Computed values

When Ta3Cr7FeAl [P3m1] is calculated with HSE06, the DOS near EF (about ±0.4 eV) is 0.583 states/eV per atom.
When TaTi [P4/nmm] (ε_biax = -3% in the (100) plane) is calculated with SevenNet-l3i5 (machine-learned potential), the V/N is 17.6 Å^3/atom.
We ran AM05 on ordered HgS0.4Se0.4Te0.2 [C2/m] (using the Pb5S2Se2Te cell parameters) (remark: doubtful: a control may not isolate what it is meant to, or may not be quite as described) and found that its calculated electronic band gap is 0.00 eV.
When CuAuAl2Se4 [I-4] (pressure: 2 GPa) is calculated with PBEsol, the V/N is 21.9 Å^3/atom.
When Rb3Nb2S11 [C2/c] (on the lattice of K3Nb2S11) is calculated with DSH, the calculated electronic band gap is 3.03 eV.
When Mg3Sc2Co2 [C2/m] (-1.6% axial strain in the [001] direction) is calculated with r²SCAN, the V/N is 18.3 Å^3/atom.
When Li3NbS2Se2 [Cmm2] (ε_biax = -1.6% in the (100) plane) is calculated with SOGGA (remark: doubtful), the electron band mass is 1.63 m₀.
We ran PBEsol on FePt3Ni2 [P1] (Cm order) and found that its DOS near EF (about ±0.4 eV) is 1.073 states/eV per atom, its spin polarization around the Fermi energy is -37.80 %, its maximum site-projected spin moment is 3.022 Bohr magnetons and its relative energy vs. C2/m ordering is -6.596 meV atom⁻¹.
When Sr2Ni2As2N [C2/m] (-1% axial strain in the [001] direction) is calculated with r²SCAN, the V/N is 18.8 Å^3/atom.
We ran vdW-DF2 on Ga6AlSb3As4 [Imm2] and found that its V/N is 28.7 Å^3/atom.
When CuAu-ordered CuInS2 [P-4m2] (+1.6% biaxial strain in the (001) plane) is calculated with evGW0@r2SCAN, the calculated Eg^dir is 0.459 eV and the median optical transition energy E_med is 4.785 eV. When unstrained CuInS2 (chalcopyrite, I-42d) is measured, the band gap is 1.5 eV (298 K).
When K2BaPtO4 [I-4m2] (ε_biax = +2% in the (001) plane) is calculated with r²SCAN, the DOS near EF (about ±0.2 eV) is 1.408 states/eV per atom, the strain energy is 7.519 meV atom⁻¹ and the average of the two in-plane principal stresses (tension taken as positive) is 3.352 GPa.
We ran LAK on Cu3Sn [P63/mmc] (ε_biax = +2.4% in the (11-20) plane) and found that its DOS near EF (about ±0.2 eV) is 0.277 states/eV per atom.
We ran HSE06 on LiVSe2 [R3m] (ε_biax = -0.75% in the (0001) plane) (remark: doubtful) and found that its harmonic mean of the directional hole effective masses is 0.647 m₀.
When beta-InSe (pressure: 1 GPa) is calculated with GW (G₀W₀@r2SCAN), the calculated electronic band gap is 1.44 eV. Experiment gives InSe (P63/mmc) a band gap of 1.34 eV (as the energy of the lowest free exciton, at 17 K, by optical absorption, on a single crystal).
When P2-NaCoO2 [P63/mmc] is calculated with HSE06, the calculated electronic band gap is 3.99 eV.